Simulation summary

When Ga4Ge2SeS (I-4) is calculated with SevenNet-0 (machine-learned potential), the volume is 23.7 Å³/atom.
We ran rigid-ion Morse (force field) on BaSrAl4O8 (barium strontium aluminum oxide) (P1) and found that its volume is 13.9 Å³/atom.
When Cs2 H1 K1 O8 Se2 (C2/m) is calculated with vdW-DF-cx, the volume is 17.7 Å³/atom.
When SrCaPd2P2 (strontium calcium palladium phosphide) (Pmm2) is calculated with r2SCAN, the volume is 21.0 Å³/atom.
We ran MACE-MPA-0 (machine-learned potential) on ScTi3In3 intermetallic (P6_3/m) and found that its volume is 20.1 Å³/atom.
When Zr5Se8 (R-3m) is calculated with MACE-MPA-0 (machine-learned potential), the volume is 24.1 Å³/atom.
When SrAgIn2Sn intermetallic (I4mm) is calculated with r2SCAN, the volume is 27.1 Å³/atom.
We ran HSE06 on Al2 Ca1 In2 Se4 Sr1 Te4 (P2) and found that its volume is 31.4 Å³/atom.
We ran PBEsol on Fe2Pt5Ni3 (C2/m) and found that its volume is 13.1 Å³/atom.
When ZrTi3O8 (Pm) is calculated with rigid-ion Morse (force field), the volume is 12.0 Å³/atom.
When CaPtAl intermetallic (Pbcm) is calculated with PBEsol, the volume is 20.4 Å³/atom. In the lab, CaPtAl (Pnma) shows a volume of 19.82 Å³/atom (293 K, diffraction).
We ran rev-vdW-DF2 on Sn2Te3 (Pnma) and found that its volume is 32.2 Å³/atom.
We ran PET-MAD-S 1.6 (machine-learned potential) on As4 Be1 Si2 Zn1 (C2) and found that its volume is 20.2 Å³/atom.
We ran PET-OMat-S (machine-learned potential) on CeAgSi2 (cerium silver silicide) (Cmcm) and found that its volume is 19.4 Å³/atom.
When Co2 Ge2 Ni2 Pd2 Si1 (Pm) is calculated with SevenNet-0 (machine-learned potential), the volume is 12.9 Å³/atom.
When AuInBi (R-3m) is calculated with PBEsol, the volume is 25.7 Å³/atom.